Computed values

Compound & Space group & System & lab value & Method & Remark & Calculated smallest direct gap [eV] \\
\hline
schiavinatoite (BNbO$_4$) & - & (110) surface, 6.7 Å slab & - & HSE06@PBE & - & 4.812 \\
BC8 Si(001) surface & - & d$_{slab}$ = 13.3 Å, hydrogen termination & bulk Si (Ia-3): band gap = 0.03 eV (far-infrared transmission) & DFT (PBE) & doubtful: the gap is so narrow that the bands may be crossed or inverted & 0.053 \\
ordered Al$_{0.5}$Ga$_{0.5}$N(100) surface & Pca2$_1$, no. 29 & 11.0 Å slab & - & HSE06@PBE & - & 3.406 \\
ordered In$_{0.5}$Ga$_{0.5}$N(11-20) surface & P3m1, no. 156 & 10.1 Å slab & In0.5Ga0.5N (alloy, wurtzite, P63mc): band gap = 1.75 eV (film, 295 K, optical absorption) & vdW-DF2 & - & 0.771 \\
ordered Sr$_{0.5}$Ca$_{0.5}$H$_2$(100) surface & Pmn2$_1$, no. 31 & 5.6 Å slab & - & DFT (PBE) & - & 3.333 \\
ordered Al$_{0.75}$In$_{0.25}$As$_{0.25}$Sb$_{0.75}$(11-20) surface & R3m, no. 160 & 17.3 Å slab & - & HSEsol & - & 0.901 \\
Ag$_3$PS$_4$(100) surface & Pmn2$_1$, no. 31 & 7.5 Å slab & bulk Ag3PS4 (Pmn21): optical gap = 2.43 eV (at room temperature, by diffuse reflectance) & r2SCAN meta-GGA & - & 2.490 \\
cubic BAs(110) surface & - & 11.8 Å slab & bulk BAs (zinc blende, F-43m): smallest direct gap = 4.12 eV (300 K, spectroscopic ellipsometry) & HSE03 & - & 1.806 \\
thallium vanadium carbide (TlVC2) & R3m, no. 160 & - & - & DFT (PBEsol) & - & 0.638 \\
HfZrS4 & C2/m & - & - & PBE+D3(BJ) & - & 0.728 \\
LaAsO3 & P21/m & (001) surface, 6.1 Å film & - & DFT (PBEsol) & - & 3.180 \\
CsBrF$_6$(11-20) surface & R-3, no. 148 & 11.9 Å slab & - & HSE06@PBE & - & 5.177 \\
SrCaZn4P4 & C2/m & (010) surface, 8.0 Å film & - & PW91 & - & 1.509 \\
1T-SnS$_2$ & - & two-dimensional (2D) nanosheet, 4L & bulk SnS2 (P-3m1): smallest direct gap = 2.88 eV (optical measurement) & LDA (VWN) & - & 1.517 \\
MgTa2O6 & P42/mnm & (100) surface, 9.5 Å film & MgTa2O6 (P42/mnm): optical gap = 4.28 eV (at an unstated temperature, from the absorption edge in transmission, on a single crystal) & HSE06@PBE & - & 5.230 \\
AgP$_2$SbSe$_6$ & C2, no. 5 & two-dimensional (2D) nanosheet, 2L & - & r2SCAN+D3(BJ) & - & 1.696 \\
ordered Ga$_{0.6}$Al$_{0.4}$P & R3m, no. 160 & - & - & DFT (PBEsol) & - & 1.783 \\
rock-salt SrO & Fm-3m & (001) surface, 13.0 Å film & SrO (Fm-3m): smallest direct gap = 5.79 eV (at X, at an unstated temperature, by optical measurements, on a single crystal) & HSE06@PBE & - & 3.810 \\
LaGaTe$_3$ & P3m1, no. 156 & - & - & HSE06 hybrid DFT & - & 0.730 \\
WS2 & P63/mmc & sheet, 1 layer & bulk WS2 (P63/mmc): smallest direct gap = 2.0 eV (300 K, A exciton transition energy, exciton binding not added) & PBE+D3(BJ) & - & 1.927 \\
monoclinic Cu$_2$GeS$_3$(010) surface & Cc, no. 9 & 17.0 Å slab & bulk Cu2GeS3 (Cc): band gap = 1.65 eV (powder, 295 K, quantum-efficiency edge) & DFT-LDA & - & 0.293 \\
ordered In$_{0.5}$Ga$_{0.5}$P(100) surface & Pmn2$_1$, no. 31 & 10.0 Å slab & bulk In0.5Ga0.5P (alloy, F-43m): band gap = 1.98 eV & HSE06@PBE & - & 1.683 \\
In$_3$NAs$_2$(11-20) surface & P3m1, no. 156 & 6.0 Å slab & - & r2SCAN+D3(BJ) & - & 0.838 \\
CdSiN$_2$(11-20) surface & R3m, no. 160 & 4.7 Å slab & - & WC & - & 0.925 \\